Calculated properties

According to r2SCAN, NbV2 in I41/amd has a V/N of 15.1 Å³/atom. At the HSE06 level, η-AuSn4 in Ccce (uniaxially strained by -1.6% along [001]) shows a V/N of 25.2 Å³/atom. In the lab, unstrained AuSn4 (Aea2) shows a volume of 24.84 Å³/atom (diffraction).